First-principles data

- CuPt-ordered InAlP2 (R3m), Zn_In, substituted fraction x = 1/7: GGA-PBEsol calculated widest gap near the Fermi level 1.229 eV, calculated gap between filled and empty levels 0.000 eV [experiment: Al0.5In0.5P (alloy, F-43m): smallest direct gap = 2.69 eV (film, 5 K)]
- willemite-II silicon nitride, O_N, 12.5% O doping: GGA-PBEsol calculated widest gap near the Fermi level 3.100 eV, calculated gap between filled and empty levels 0.000 eV [experiment: undoped Si3N4 (amorphous): band gap = 5.0 eV (approximate value)]
- trigonal Mg3Cd3SeTe5 (P3m1), Sb_Mg (site 2 of 3), substituted fraction x = 1/9: r2SCAN meta-GGA (remark: doubtful: the moment doesn't fit the electron count, so bands are partly filled on this k-mesh) calculated widest gap near the Fermi level 1.154 eV, calculated gap between filled and empty levels 0.000 eV
- rhombohedral InGaSeTe (R3m), Si_Ga, 6.25% Si doping: PBE+D3(BJ) calculated widest gap near the Fermi level 0.333 eV, calculated gap between filled and empty levels 0.000 eV
- monoclinic Ga5As4Sb (Cm), neutral Sb_As (site 2 of 4), supercell of 30 atoms: r2SCAN meta-GGA calculated widest gap near the Fermi level 0.633 eV, calculated gap between filled and empty levels 0.633 eV
- SnSi5C6 (P3m1), neutral C-on-Si antisite (site 4 of 5), 48-atom cell: PBE+D3 calculated widest gap near the Fermi level 0.554 eV, calculated gap between filled and empty levels 0.554 eV
- hexagonal MoSSe (P-6m2), at a (0001) biaxial strain of -0.75%: HSE06 hybrid DFT calculated widest gap near the Fermi level 1.470 eV, calculated gap between filled and empty levels 1.470 eV [experiment: MoSSe (P3m1): band gap = 1.96 eV (film, 1 layer, 13 K, scanning tunnelling spectroscopy)]
- rhombohedral Pb2SnTiO6 (R3m), Bi_Pb (site 2 of 2), substituted fraction x = 1/6: PBE0 (remark: doubtful: the moment doesn't fit the electron count, so bands are partly filled on this k-mesh) calculated widest gap near the Fermi level 2.736 eV, calculated gap between filled and empty levels 0.000 eV, net spin moment of the cell 0.778 μB, largest spin moment on one atom 0.637 μB
- zinc-blende ZnS (F-43m), P_S, 12.5% P doping: GGA-PBE calculated widest gap near the Fermi level 1.679 eV, calculated gap between filled and empty levels 0.000 eV [experiment: undoped ZnS (sphalerite, F-43m): band gap = 3.6 eV (at Γ)]
- tetragonal TiSnS4 (I-4), neutral Va_Ti, supercell of 30 atoms: HSE06 hybrid DFT calculated widest gap near the Fermi level 1.919 eV, calculated gap between filled and empty levels 1.919 eV
- rutile germanium dioxide, neutral H_i, supercell of 24 atoms: GGA-PBEsol calculated widest gap near the Fermi level 1.743 eV, calculated gap between filled and empty levels 0.000 eV [experiment: undoped GeO2 (rutile, P42/mnm): band gap = 4.68 eV]
- tetragonal CsMnSb (P4/nmm), neutral Mn_i, supercell of 24 atoms: HSE06 hybrid DFT calculated widest gap near the Fermi level 0.280 eV, calculated gap between filled and empty levels 0.221 eV, net spin moment of the cell 3 μB, largest spin moment on one atom 4.342 μB
- orthorhombic Sc3InN4 (Cmmm): GGA-PBE calculated widest gap near the Fermi level 0.751 eV, calculated gap between filled and empty levels 0.751 eV
- trigonal HfSSe (P3m1), neutral S_i, supercell of 27 atoms: HSE06@PBE calculated widest gap near the Fermi level 1.511 eV, calculated gap between filled and empty levels 1.511 eV
- Ge5SiN8 (F-43m), neutral N vacancy (next to 4 Ge), 28-atom cell: PBE+D3(BJ) calculated widest gap near the Fermi level 0.880 eV, calculated gap between filled and empty levels 0.000 eV
- 4H-SiC (P63mc), N substituting for C (site 2 of 2), 1 in 16: DFT-LDA calculated widest gap near the Fermi level 1.493 eV, calculated gap between filled and empty levels 0.000 eV [experiment: undoped SiC (4H, P63mc): band gap = 3.26 eV (300 K)]
- rhombohedral CsTlPb2F6 (R3): HSE06@PBE calculated widest gap near the Fermi level 4.586 eV, calculated gap between filled and empty levels 4.586 eV
- zinc-blende aluminum nitride: HSE06@PBE calculated widest gap near the Fermi level 4.617 eV, calculated gap between filled and empty levels 4.617 eV [experiment: band gap = 5.34 eV (zincblende)]
- Li3Bi (P63/mmc), neutral Bi vacancy, 24-atom cell: GGA-PBEsol (remark: doubtful: the moment doesn't fit the electron count, so bands are partly filled on this k-mesh) calculated widest gap near the Fermi level 0.403 eV, calculated gap between filled and empty levels 0.000 eV [experiment: undoped Li3Bi (Fm-3m): band gap = 0.7 eV (thermal gap)]
- Ga3AsN2 (Cmc21), neutral F interstitial, 36-atom cell: HSE06@PBE calculated widest gap near the Fermi level 0.846 eV, calculated gap between filled and empty levels 0.846 eV, net spin moment of the cell 1 μB, largest spin moment on one atom 0.205 μB
- wurtzite-stannite Cu2CdGeS4 (Pmn21), Te substituting for S (site 2 of 3), 1 in 16: GGA-PBE calculated widest gap near the Fermi level 0.238 eV, calculated gap between filled and empty levels 0.201 eV [experiment: undoped Cu2CdGeS4 (orthorhombic wurtzite-like, Pmn21): band gap = 2.05 eV (quoted from earlier experiment)]
- tetragonal Li2GaAlTe4 (I-4): DFT-LDA calculated widest gap near the Fermi level 1.588 eV, calculated gap between filled and empty levels 1.588 eV
- trigonal Ge3BrI5 (P3m1): GGA-PBE calculated widest gap near the Fermi level 1.653 eV, calculated gap between filled and empty levels 1.653 eV
- monoclinic silicon (Si) (C2/m): SCAN calculated widest gap near the Fermi level 0.476 eV, calculated gap between filled and empty levels 0.476 eV [experiment: Si (phase not stated): band gap = 1.1 eV (indirect, bulk)]
- trigonal Cd4Zn2S3Se3 (P3m1): HSE06@PBE calculated widest gap near the Fermi level 1.415 eV, calculated gap between filled and empty levels 1.415 eV
- InGaO3 (P63/mmc): PBE0@PBE calculated widest gap near the Fermi level 3.591 eV, calculated gap between filled and empty levels 3.591 eV [experiment: InGaO3 (β-Ga2O3 type, C2/m): band gap = 3.3 eV (approximate)]
- GaAl2N3 (Cm): SCAN calculated widest gap near the Fermi level 3.930 eV, calculated gap between filled and empty levels 3.930 eV [experiment: GaAl2N3 (alloy, P63mc): band gap = 4.87 eV (film, optical transmittance and reflectance)]
- monoclinic LiCrS2 (C2/m), Pb_Cr, substituted fraction x = 1/8: r2SCANh (remark: doubtful: the moment doesn't fit the electron count, so bands are partly filled on this k-mesh) calculated widest gap near the Fermi level 0.352 eV, calculated gap between filled and empty levels 0.000 eV, net spin moment of the cell 3 μB, largest spin moment on one atom 2.967 μB
- hexagonal molybdenum ditelluride: HSE06@PBE calculated widest gap near the Fermi level 1.115 eV, calculated gap between filled and empty levels 1.115 eV [experiment: band gap = 0.85 eV (ionic gate spectroscopy)]
- rhombohedral InAlO3 (R3m), N_O (site 1 of 3), 8.33% N doping: PBE+D3(BJ) calculated widest gap near the Fermi level 1.647 eV, calculated gap between filled and empty levels 0.083 eV
- gamma-lithium aluminate, neutral Va_Al, supercell of 32 atoms: HSE06@PBE calculated widest gap near the Fermi level 4.080 eV, calculated gap between filled and empty levels 1.261 eV, net spin moment of the cell 3 μB, largest spin moment on one atom 0.373 μB
- rhombohedral GaAlO3 (R-3), Pb_Ga, substituted fraction x = 1/8: AM05 calculated widest gap near the Fermi level 1.760 eV, calculated gap between filled and empty levels 0.000 eV [experiment: GaAlO3 (alloy, R-3c): band gap = 6.45 eV (film, XPS energy-loss onset)]